Computed values

Calculations on ordered W0.75Mo0.25S1.25Se0.75 in Pm (at 6 GPa) with GFN1-xTB (tight binding) yield a volume per atom of 16.4 A^3/atom.

Calculations on ordered Zr0.25Ti0.75O2 in C222 (+1% axial strain in the [010] direction) with DFT (PBE) yield a volume per atom of 12.5 A^3/atom.

Calculations on SnGeSi14 in P-42m (+1.5% uniaxial strain along [001]) with PET-OMAD-S (machine-learned potential) yield a volume per atom of 21.0 A^3/atom.

With rigid-ion Morse (force field), we obtain for GeSi2O6 in C2 (-1.5% axial strain in the [001] direction) a volume per atom of 13.6 A^3/atom.

As measured, Li3As (P63/mmc) has a volume of 16.27 Å³/atom (diffraction). Calculations on Li3As in Fm-3m with SevenNet-0 (machine-learned potential) yield a volume per atom of 14.3 A^3/atom.

With PET-OMAD-S (machine-learned potential), we obtain for WPN3 in Amm2 a volume per atom of 13.3 A^3/atom.

With DFT (r2SCAN), we obtain for TaTi3Si4 in Pmmm (at 1.5 GPa) a volume per atom of 14.6 A^3/atom.

In the lab, unstrained SiO2 (C2221) shows a volume of 15.08 Å³/atom (diffraction). With DFT (r2SCAN), we obtain for SiO2 in C2221 (+1% axial strain in the [001] direction) a volume per atom of 15.1 A^3/atom.

With DFT (r2SCAN), we obtain for ordered Sn0.75Ge0.75Si1.5N4 in P1 (-2.25% (010) biaxial strain) a volume per atom of 11.9 A^3/atom.

Measurements on Ba (Im-3m) find a volume of 62.50 Å³/atom (5 K, diffraction). With DFT (PBEsol), we obtain for Ba in Im-3m a volume per atom of 58.0 A^3/atom.

Calculations on ordered SnS1.5Se0.5 in P21/m with PET-OMat-S+D3(BJ) (machine-learned potential) yield a volume per atom of 23.6 A^3/atom.

In the lab, unstrained TiEuO3 (Pm-3m) shows a volume of 11.91 Å³/atom (diffraction). With DFT (PBE), we obtain for cubic perovskite TiEuO3 (-1% axial strain in the [110] direction) a volume per atom of 12.1 A^3/atom.

Experimentally, NbNaO3 (Pbcm) has a volume of 11.89 Å³/atom (diffraction). With DFT (PBE), we obtain for NbNaO3 in Amm2 a volume per atom of 12.8 A^3/atom.

In the lab, unstrained AlSr3As3 (Cmce) shows a volume of 28.48 Å³/atom (200 K, diffraction). With PET-OMAD-S (machine-learned potential), we obtain for AlSr3As3 in Cmce (-4.5% axial strain in the [100] direction) a volume per atom of 27.4 A^3/atom.

When S (Fddd) is measured, the volume is 25.76 Å³/atom (298 K, diffraction). With DFT (PBE), we obtain for S in P3121 (remark: doubtful) a volume per atom of 34.0 A^3/atom.

With DFT (PBEsol), we obtain for Ti5C2N3 in I4/mmm (-1% (110) biaxial strain) a volume per atom of 9.4 A^3/atom.